DFT results

At the GGA-PBE level, ordered Sc$_{0.5}$In$_{0.5}$N (space group R$\bar{3}$m, rhombohedral) (+1.5% [0001] uniaxial strain) shows a computed direct band gap of 2.169 eV. According to HSE, GeSnO4 (space group P63) has a computed direct band gap of 4.374 eV. According to HSE06@PBE, Pb$_3$ZrSn$_2$O$_9$ (space group Pmm2, orthorhombic) has a computed direct band gap of 3.354 eV. At the HSE level, RbNa$_5$S$_6$ (space group Amm2, orthorhombic) (+3% equibiaxial strain in (010), other strain components zero) shows a computed direct band gap of 2.868 eV. At the B3LYP level, lanthanum yttrium oxide (space group P3m1, trigonal) (-3.6% equibiaxial strain in (11$\bar{2}$0), other strain components zero) shows a computed direct band gap of 6.387 eV. At the HSE06@PBE level, tantalum dioxyfluoride (space group P4$_2$/mmc, tetragonal) (-0.8% biaxial strain parallel to (100)) shows a computed direct band gap of 4.428 eV. When unstrained TaO2F (Pm-3m) is measured, the optical gap is 4.1 eV (powder, diffuse reflectance). According to HSE06@PBE, ordered W$_{0.5}$Mo$_{0.5}$O$_3$ (space group Pmn2$_1$, orthorhombic) (+1% biaxial strain parallel to (010)) has a computed direct band gap of 4.091 eV. At the GGA-PBEsol level, SnSrZr$_2$O$_6$ (space group Amm2, orthorhombic) shows a computed direct band gap of 3.353 eV. According to r²SCAN, lead dichloride (space group P4$_2$/mnm, tetragonal) has a computed direct band gap of 3.590 eV. When PbCl2 (orthorhombic, Pnma) is measured, the band gap is 4.86 eV (5 K, from n=1 and n=2 excitons, assumed hydrogenic, exciton series). At the HSE level, SnSi$_{11}$ (space group P$\bar{4}$m2, tetragonal) (+3% biaxial strain parallel to (001)) shows a computed direct band gap of 0.553 eV. According to HSE06@PBE, a sheet of Ba3SnO4 (+1% uniaxial strain along a shortest lattice vector) has a computed direct band gap of 1.569 eV. At the PBE0@PBE level, Rb2SrPbBr6 (space group P21/c) shows a computed direct band gap of 4.067 eV. According to SCAN, CSi2O6 (space group C222) has a computed direct band gap of 6.456 eV. According to rVV10, ZrSn3S8 (space group P-3m1) (on the lattice of ZrSn3Se8) has a computed direct band gap of 0.798 eV. At the GGA-PBEsol level, InBPSb (space group R3m, rhombohedral) (in the InBPAs lattice) (remark: doubtful: the gap is so narrow that the bands may be crossed or inverted) shows a computed direct band gap of 0.908 eV. At the rSCAN level, spinel silicon nitride shows a computed direct band gap of 4.107 eV. Measurements on it find a band gap of 4.8 eV (c (cubic)). According to LDA, InGa2N3 (space group P63mc) (+2% uniaxial strain along [11-20]) has a computed direct band gap of 0.552 eV. At the GGA-PBE level, ordered Mg$_{0.5}$Zn$_{0.5}$Ga$_2$O$_4$ (space group F$\bar{4}$3m, cubic) shows a computed direct band gap of 2.754 eV. Experimentally, Mg0.5Zn0.5Ga2O4 (alloy, Fd-3m) has a band gap of 4.75 eV (optical absorption). At the HSE level, a 2D sheet of Hf$_2$TiS$_3$Se$_3$ (+3% in-plane biaxial strain) shows a computed direct band gap of 1.699 eV. At the HSE06@PBE level, B12PbSn (space group P4/mmm) (at 3 GPa) shows a computed direct band gap of 1.379 eV. According to PBE0@PBE, Ge3Si3N8 (space group R3) has a computed direct band gap of 5.416 eV. According to LDA, GaAl$_5$Sb$_6$ (space group Pm, monoclinic) (under +3.38% shear between [010] and [100]) has a computed direct band gap of 0.693 eV. At the HSE level, Pb6SnS7 (space group R-3) shows a computed direct band gap of 0.559 eV. At the GGA-PBE level, B$_{12}$GeC$_2$ (space group Cm, monoclinic) (+1.2% [001] uniaxial strain) shows a computed direct band gap of 2.165 eV. According to HSE06@PBE, ordered Ag$_2$Se$_{0.5}$Te$_{0.5}$ (space group Pc, monoclinic) (at 0.5 GPa) has a computed direct band gap of 0.509 eV. At the HSE06@PBE level, In$_5$GaP$_6$ (space group P3m1, trigonal) shows a computed direct band gap of 1.224 eV. At the r²SCAN level, SnWO5 (space group Pm) (at 5 GPa) shows a computed direct band gap of 2.330 eV. At the GGA-PBE level, ordered Na$_{0.5}$Li$_{0.5}$NbO$_3$ (space group R3, rhombohedral) shows a computed direct band gap of 3.266 eV. At the HSE level, LiPOS (space group P3m1) shows a computed direct band gap of 2.353 eV. At the GW (G₀W₀@PBE) level, ordered In$_{0.5}$Al$_{0.5}$P (space group P3m1, trigonal) shows a computed direct band gap of 2.312 eV. When In0.5Al0.5P (alloy, F-43m) is measured, the smallest direct gap is 2.61 eV (film, 6e+17 carriers per cm³, p-type cladding layer in laser structure, photoreflectance). According to GW (G₀W₀@PBE), ordered Ba$_{0.5}$Sr$_{0.5}$O$_2$ (space group I422, tetragonal) has a computed direct band gap of 4.305 eV. According to PBE0, H$_4$GaNF$_4$ (space group I4/mcm, tetragonal) has a computed direct band gap of 8.232 eV.